Computed values

MACE-MPA-0 (machine-learned potential) predicts that Ga2InTl3C3 (#189) (remark: doubtful: it relaxed to a cell whose proportions differ from the given one's by over 8%) has a heat of formation of 0.8 eV per atom.

r2SCAN+rVV10 gives a (0001)-oriented A-type lanthana surface (12.1 Å film) an ionization potential (IP) of 5.8 eV.

PBE+D3(BJ) predicts that a (010)-oriented ordered Ge0.5Si0.5O2 surface (#14) (8.6 Å film) has an electron affinity χ of 5.6 eV.

DFT-PBEsol gives Zn substituting for Al (ZnAl) (site 2 of 4) in ordered AlTe0.5Se0.25S0.25 (#156) (1 in 16) (remark: doubtful) a M_tot per cell of 0.001 Bohr magnetons and a largest local spin magnetic moment μ_spin of 0.000 Bohr magnetons.

DFT (LDA) gives the (100) surface of PdNiGe2 (Pmn21) (7.0 Å film) a near-Fermi-level density of states (DOS, window half-width ≈ 0.2 eV) of 0.461 states/eV per atom.

TPSS gives Pb3Sn3Ge6Si8 (#6) (remark: doubtful: it includes the strain energy of another functional's geometry) a heat of formation of 0.3 eV per atom.

DFT-PBE gives Cs3HBr2 (#187) a heat of formation of -1.3 eV per atom.

r2SCAN+D4 predicts that HgCd2Te3 (#119) has a computed band-gap energy of 0.4 eV.

MACE-MPA-0 (machine-learned potential) gives the (110) surface of ZnTe (F-43m) (6.5 Å film) a surface energy per unit area of 0.2 J m⁻². When it is measured, the surface energy is 0.56 J/m² ((110) face, fracture energy, fracture experiments).

DFT-PBE predicts that a (110)-oriented cobalt surface (#225) (8.7 Å film) has a work function of 4.4 eV. Experimentally, Co (fcc, Fm-3m) has a work function of 5 eV.

WC predicts that a (010)-oriented VTaH surface (#8) (4.8 Å film) has a near-Fermi-level density of states (DOS, window half-width ≈ 0.2 eV) of 0.987 states/eV per atom.

DFT-PBE gives a (001)-oriented ST12 germanium surface (3.6 Å film, hydrogen-capped) a nucleus-to-nucleus film thickness excluding hydrogen atoms of 3.986 Å and a minimum pair distance r_min (H atoms omitted) of 2.474 Å.

DFT (LDA) gives a (10-10)-oriented cinnabar-type mercury selenide surface (6.1 Å film) an electron affinity χ of 4.8 eV.

DFT-r2SCAN predicts that a (11-20)-oriented Si2CGe surface (#156) (8.6 Å film) has an ionization potential (IP) of 4.8 eV.

PBE+D3(BJ) predicts that the (100) surface of RbGeCl3 (P21/m) (10.9 Å film) (remark: doubtful: it includes the strain energy of another functional's geometry) has a surface energy per unit area of 0.2 J m⁻².

DFT-PBEsol gives MoZrSeTe3 (#6) a near-Fermi-level density of states (DOS, window half-width ≈ 0.4 eV) of 0.418 states/eV per atom.

r2SCAN+D3(BJ) predicts that a neutral Se-on-Sn antisite defect (SeSn) (next to 4 S and 2 Se) in ordered SnSe0.5S1.5 (#164) (36-atom cell, from the pure elements) has a formation energy E_f of 2.4 eV.

PBE+D3(BJ) predicts that a (0001)-oriented rhombohedral indium(III) oxide surface (9.8 Å film) (remark: doubtful: it includes the strain energy of another functional's geometry) has a surface energy per unit area of 1.3 J m⁻².

DFT-HSE06 gives a (110)-oriented rutile titanium dioxide surface (13.0 Å film) a computed band-gap energy of 3.6 eV. Experiment gives bulk TiO2 (rutile, P42/mnm) a band gap of 3.0 eV.

PET-OMAD-S (machine-learned potential) predicts that the (100) surface of AuSn2 (Pbca) (10.6 Å film) has a surface energy per unit area of 0.6 J m⁻².

DFT-PBEsol gives ordered W0.5Mo0.5N (#156) a lattice constant a of 2.907 Å and a cell length c of 6.301 Å.

DFT-PBEsol predicts that a neutral Ba monovacancy (VBa) in Al4Ba (#139) (25-atom cell) has a near-Fermi-level density of states (DOS, window half-width ≈ 0.4 eV) of 0.320 states/eV per atom.

DFT-PBE gives MgZn2O3 (Cm) a computed largest energy gap near the Fermi level of 1.492 eV and a computed occupied-unoccupied gap of 1.492 eV. Experimentally, MgZn2O3 (alloy, P63mc) has a band gap of 3.99 eV (film, optical transmission).

r2SCAN+rVV10 gives a neutral Ga-on-Al antisite defect (GaAl) in AlGa5As6 (#146) (48-atom cell) a computed largest energy gap near the Fermi level of 0.800 eV and a computed occupied-unoccupied gap of 0.800 eV.

SevenNet-0 (machine-learned potential) predicts that Pb substituting for Ge in MoGeSi (I4mm) (1 in 9) has a substitutional energy of 2.4 eV.

rev-vdW-DF2 predicts that rhombohedral GeSe (R3m) has a lattice constant a of 3.956 Å, a cell length c of 10.20 Å, a volumetric mass density of 5.462 g cm⁻³, a mean NN distance of 2.670 Å and an avg. interlayer spacing of 3.400 Å. As measured, GeSe (R3m) has c = 10.01 Å (powder XRD). As measured, GeSe (orthorhombic, Pnma) has a density of 5.6 g/cm³ (298 K).

rev-vdW-DF2 gives a 2D sheet of ordered GeS0.5Se0.5 (#26) (1 layer) an electron affinity χ of 3.5 eV.

SevenNet-0 (machine-learned potential) gives B substituting for F (BF) in silver subfluoride (#164) (1 in 9) a substitutional energy of 5.0 eV.

SevenNet-0+D3(BJ) (machine-learned potential) gives a neutral Si monovacancy (VSi) (site 2 of 2) in silicon diphosphide (#55) (48-atom cell, P-rich) a formation energy E_f of 0.9 eV.

DFT-PBEsol gives ZnNiMn2 (#123) a softest optical mode frequency at q = 0 (negative if unstable) of 170.4 cm-1.

PET-OMAD-S+D3(BJ) (machine-learned potential) gives a 2D sheet of BiSbSeTe2 (#160) (1 layer) a heat of formation of -0.1 eV per atom.

DFT-PBE predicts that Al2NiRh (#123) has a computed band-gap energy of 0.0 eV.